Task: estimate the r2SCAN+rVV10 result for K2MgP (space group P4/nmm, tetragonal).
Answer: calculated band gap 0.0 eV

Q: What does DFT-r2SCAN give for NaZnBi (space group P4/nmm, tetragonal)?
A: The calculated band gap is 0.0 eV.

Task: estimate the DFT-r2SCAN result for FeGeSe2 (space group Pmn21, orthorhombic).
Answer: calculated band gap 0.2 eV

Q: What does DFT-r2SCAN give for Li2O2 (space group Immm, orthorhombic)?
A: The calculated band gap is 2.5 eV.
Measurements on Li2O2 (P63/mmc) find an optical gap of 3.0 eV (powder, 295 K, UV/Vis diffuse reflectance).

Q: What does DFT-HSE06 give for Ba3CaF8 (space group Pm-3m)?
A: The calculated band gap is 7.9 eV.

Q: What does HSE06+D3 give for PbHgSeS (space group P3m1, trigonal)?
A: The calculated band gap is 1.4 eV.

Q: What does DFT-r2SCAN give for NaLaGe4 (space group P-3m1)?
A: The calculated band gap is 0.0 eV.

Q: What does DFT-r2SCAN give for LuFeCuGe2 (space group I-4m2)?
A: The calculated band gap is 0.0 eV.

Task: estimate the DFT-PBEsol result for RbBe2F5 (space group P31m, trigonal).
Answer: calculated band gap 6.7 eV

Task: estimate the DFT-HSE06 result for α-NaSbS2.
Answer: calculated band gap 1.4 eV
When NaSbS2 (C2/c) is measured, the band gap is 1.73 eV (monoclinic, powder, 300 K, UV-Vis diffuse reflectance).

Q: What does DFT-r2SCAN give for TiCrH4 (space group R-3m, rhombohedral)?
A: The calculated band gap is 0.0 eV.

Task: estimate the DFT-HSE06 result for chalcopyrite AgInTe2.
Answer: calculated band gap 1.0 eV
In experiments on AgInTe2 (I-42d), the band gap is 0.96 eV (chalcopyrite).

Task: estimate the DFT-HSE06 result for CsSbCl6 (space group R-3, rhombohedral).
Answer: calculated band gap 3.4 eV

Q: What does DFT-HSE06 give for Ag2Te (space group Pnma, orthorhombic)?
A: The calculated band gap is 0.4 eV.
Experiment gives Ag2Te (P21/c) a band gap of 0.01 eV.

Task: estimate the DFT-r2SCAN result for La2LuSn (space group P4/mmm, tetragonal).
Answer: calculated band gap 0.0 eV

Task: estimate the HSE06+D3 result for Rb2(NO2)Cl (space group Cm).
Answer: calculated band gap 4.7 eV